At the r²SCAN+D3(BJ) level, silver(I) nitrite (AgNO$_{2}$) in Imm2 shows a lattice parameter a of 3.202 angstrom, a b-axis lattice constant of 6.358 angstrom, a cell length c of 5.120 angstrom, a mass density of 4.902 g cm⁻³ and an average nearest-neighbor distance ⟨d$_{NN}$⟩ of 1.503 angstrom. Experiment gives it a = 3.528, b = 6.172, c = 5.181 Å (diffraction, on the paper's own axes) and a density of 4453 kg/m³ (298 K).